PBE predicts that Mg₆Se₅Te (P3m1) has a mass per unit volume of 3.292 g/cm³, a mean nearest-neighbor separation of 2.613 angstrom, a cell parameter a of 4.315 angstrom, a cell parameter along the c axis of 20.91 angstrom and an avg. NN distance at the Mg site (4 neighbors) of 2.635 angstrom.
PBEsol predicts that B2 lithium bromide has a mass per unit volume of 3.471 g/cm³, a mean nearest-neighbor separation of 2.999 angstrom, a cell parameter a of 3.463 angstrom and a minimum pair distance r_min around Li sites of 2.999 angstrom. In experiments on LiBr (rock-salt, Fm-3m), the density is 3.46 g/cm³.
PBEsol predicts that CdNa₆Br₈ (Fm3̄m) has a mass per unit volume of 3.573 g/cm³, a mean nearest-neighbor separation of 2.874 angstrom, a cell parameter a of 11.82 angstrom and an average distance from the Br site to its first coordination shell of 2.934 angstrom.
PBE gives GaSc₂Y₃N₆ (P3m1) a mass per unit volume of 5.518 g/cm³, a mean nearest-neighbor separation of 2.320 angstrom, a cell parameter a of 3.328 angstrom, a cell parameter along the c axis of 16.01 angstrom and an avg. NN distance at the Ga site (6 neighbors) of 2.251 angstrom.
PBEsol predicts that YGa2N3 (Cm) has a mass per unit volume of 5.597 g/cm³, a mean nearest-neighbor separation of 1.988 angstrom, a cell parameter a of 12.23 angstrom, a b of 3.389 angstrom, a cell parameter along the c axis of 7.990 angstrom and a conventional-cell β of 104.4 °.
PBEsol gives CuLi₂Sb (F4̄3m) ((001) in-plane biaxial strain of +1%) a mass per unit volume of 5.362 g/cm³, a mean nearest-neighbor separation of 2.716 angstrom, a shortest center-to-vertex distance in the Li coordination polyhedron of 2.716 angstrom, a maximum distance from Li to its first-shell neighbors of 2.716 angstrom and a strain along the (001) plane normal of -1.112 %.
PBEsol predicts that ordered In₀.₅Ga₀.₅Sb (Cm) (ordered Cm structure) has a mass per unit volume of 5.629 g/cm³, a mean nearest-neighbor separation of 2.703 angstrom, a cell parameter a of 23.25 angstrom, a b of 4.464 angstrom, a cell parameter along the c axis of 7.740 angstrom and a conventional-cell β of 109.4 °.
PBEsol gives ordered MgS₀.₅Se₀.₅ (P3m1) a mass per unit volume of 2.731 g/cm³, a mean nearest-neighbor separation of 2.487 angstrom, a cell parameter a of 4.121 angstrom, a cell parameter along the c axis of 19.80 angstrom and an avg. NN distance at the Mg site (4 neighbors) of 2.509 angstrom.
PBEsol predicts that Cu₂LiNaSe₂ (Immm) has a mass per unit volume of 3.490 g/cm³, a mean nearest-neighbor separation of 2.396 angstrom, a cell parameter a of 5.480 angstrom, a b of 10.12 angstrom, a cell parameter along the c axis of 10.81 angstrom and an average distance from the Se site to its first coordination shell of 2.473 angstrom.
LDA predicts that GePb₂C₂Sn (P3m1) has a mass per unit volume of 8.515 g/cm³, a mean nearest-neighbor separation of 2.289 angstrom, a cell parameter a of 3.507 angstrom, a cell parameter along the c axis of 11.53 angstrom and an average distance from the Pb site to its first coordination shell of 2.239 angstrom.
PBEsol predicts that CePd2Si2 (I4/mmm) has a mass per unit volume of 7.968 g/cm³, a mean nearest-neighbor separation of 2.546 angstrom, a cell parameter a of 4.131 angstrom, a cell parameter along the c axis of 9.994 angstrom and an avg. NN distance at the Ce site (16 neighbors) of 3.194 angstrom. When it is measured, a = 4.221, c = 9.896 Å (4.2 K, neutron powder diffraction).
PBE predicts that HfSi₂N₄ (Cc) has a mass per unit volume of 6.321 g/cm³, a mean nearest-neighbor separation of 1.769 angstrom, a cell parameter a of 6.270 angstrom, a b of 9.691 angstrom, a cell parameter along the c axis of 5.725 angstrom and a conventional-cell β of 118.6 °.
PBE+D3(BJ) gives WNbS₃Se (P3m1) a mass per unit volume of 6.708 g/cm³, a mean nearest-neighbor separation of 2.457 angstrom, a cell parameter a of 3.253 angstrom, a cell parameter along the c axis of 12.21 angstrom and an avg. NN distance at the Nb site (6 neighbors) of 2.509 angstrom.
PBE gives CoPdSi₂ (P2₁/m) a mass per unit volume of 6.882 g/cm³, a mean nearest-neighbor separation of 2.327 angstrom, a cell parameter a of 5.410 angstrom, a b of 3.299 angstrom, a cell parameter along the c axis of 5.989 angstrom and a conventional-cell β of 90.93 °.
LDA gives InAl₅N₆ (P3̄m1) a mass per unit volume of 5.257 g/cm³, a mean nearest-neighbor separation of 2.045 angstrom, a cell parameter a of 2.909 angstrom, a cell parameter along the c axis of 14.38 angstrom and an avg. NN distance at the Al site (6 neighbors) of 2.033 angstrom.
PBEsol predicts that ordered CdS₀.₅Se₀.₅ (R3̄m) has a mass per unit volume of 6.680 g/cm³, a mean nearest-neighbor separation of 2.736 angstrom, a cell parameter a of 3.890 angstrom, a cell parameter along the c axis of 19.11 angstrom and an avg. NN distance at the Cd site (6 neighbors) of 2.754 angstrom.
PBEsol gives Zr₂SiGe₃N₈ (Cm) a mass per unit volume of 5.816 g/cm³, a mean nearest-neighbor separation of 1.934 angstrom, a cell parameter a of 10.30 angstrom, a b of 5.969 angstrom, a cell parameter along the c axis of 6.066 angstrom and a conventional-cell β of 124.2 °.
PBEsol predicts that InScY4N6 (P-6m2) has a mass per unit volume of 5.231 g/cm³, a mean nearest-neighbor separation of 2.263 angstrom, a cell parameter a of 3.919 angstrom, a cell parameter along the c axis of 14.31 angstrom and an avg. NN distance at the Y site (4 neighbors) of 2.280 angstrom.
PBEsol gives WN (F-43m) a mass per unit volume of 13.33 g/cm³, a mean nearest-neighbor separation of 2.000 angstrom, a cell parameter a of 4.620 angstrom and a minimum pair distance r_min around W sites of 2.000 angstrom. In experiments on WN (phase not stated), the density is 15940 kg/m³.
PBEsol predicts that CrTiWN3 (P-3m1) has a mass per unit volume of 9.723 g/cm³, a mean nearest-neighbor separation of 2.071 angstrom, a cell parameter a of 2.909 angstrom, a cell parameter along the c axis of 15.18 angstrom and an avg. NN distance at the W site (6 neighbors) of 2.173 angstrom.
PBEsol gives Hf3VO8 (C2/m) a mass per unit volume of 8.467 g/cm³, a mean nearest-neighbor separation of 1.989 angstrom, a cell parameter a of 9.431 angstrom, a b of 6.262 angstrom, a cell parameter along the c axis of 4.745 angstrom and a conventional-cell β of 90.23 °.
r²SCAN+rVV10 predicts that Ga2InN2Sb (P3m1) has a mass per unit volume of 6.153 g/cm³, a mean nearest-neighbor separation of 2.115 angstrom, a cell parameter a of 3.287 angstrom, a cell parameter along the c axis of 11.65 angstrom and an avg. NN distance at the In site (3 neighbors) of 2.108 angstrom.
PBE gives ZrAg3B2 (P6/mmm) a mass per unit volume of 8.234 g/cm³, a mean nearest-neighbor separation of 2.448 angstrom, a cell parameter a of 5.584 angstrom, a cell parameter along the c axis of 3.260 angstrom and an avg. NN distance at the Ag site (4 neighbors) of 2.292 angstrom.
PBE predicts that CPb₃ (P4̄m2) has a mass per unit volume of 9.232 g/cm³, a mean nearest-neighbor separation of 2.576 angstrom, a cell parameter a of 3.669 angstrom, a cell parameter along the c axis of 8.467 angstrom and an avg. NN distance at the C site (4 neighbors) of 2.312 angstrom.
PBEsol gives rock-salt germanium monoselenide (Fm3̄m) a mass per unit volume of 5.852 g/cm³, a mean nearest-neighbor separation of 2.781 angstrom, a cell parameter a of 5.562 angstrom and an avg. NN distance at the Se site (6 neighbors) of 2.781 angstrom. When it is measured, a = 5.73 Å (high-temperature cubic B1). When GeSe (Pnma) is measured, the density is 5.6 g/cm³.
PBEsol predicts that AlScIn₄N₆ (P3m1) has a mass per unit volume of 5.908 g/cm³, a mean nearest-neighbor separation of 2.070 angstrom, a cell parameter a of 3.456 angstrom, a cell parameter along the c axis of 16.72 angstrom and an avg. NN distance at the Sc site (4 neighbors) of 2.084 angstrom.
PBEsol predicts that AlInO₃ (Imma) has a mass per unit volume of 6.326 g/cm³, a mean nearest-neighbor separation of 1.938 angstrom, a cell parameter a of 5.253 angstrom, a b of 7.502 angstrom, a cell parameter along the c axis of 5.057 angstrom and an avg. NN distance at the In site (12 neighbors) of 2.628 angstrom.
rev-vdW-DF2 predicts that ordered ReSe₀.₅Te₁.₅ (P3m1) has a mass per unit volume of 9.446 g/cm³, a mean nearest-neighbor separation of 2.648 angstrom, a cell parameter a of 3.585 angstrom, a cell parameter along the c axis of 13.18 angstrom and an avg. NN distance at the Re site (6 neighbors) of 2.662 angstrom.
PBE gives Tl₆Sb₅Bi (P4̄m2) a mass per unit volume of 7.096 g/cm³, a mean nearest-neighbor separation of 2.952 angstrom, a cell parameter a of 4.834 angstrom, a cell parameter along the c axis of 20.47 angstrom and an avg. NN distance at the Tl site (4 neighbors) of 2.959 angstrom.
PBE+D3(BJ) predicts that MoSSe (P6̄m2) has a mass per unit volume of 6.211 g/cm³ and a mean nearest-neighbor separation of 2.464 angstrom.
r2SCAN predicts that Hg4S3Se (C2/m) has a mass per unit volume of 9.292 g/cm³, a mean nearest-neighbor separation of 2.744 angstrom, a cell parameter a of 13.10 angstrom, a b of 3.935 angstrom, a cell parameter along the c axis of 6.873 angstrom and a conventional-cell β of 99.61 °.
PBE predicts that Hf₂CaBaO₆ (Pmm2) has a mass per unit volume of 7.269 g/cm³, a mean nearest-neighbor separation of 2.175 angstrom, a cell parameter a of 4.149 angstrom, a b of 8.281 angstrom, a cell parameter along the c axis of 4.192 angstrom and an avg. NN distance at the Hf site (5 neighbors) of 2.069 angstrom.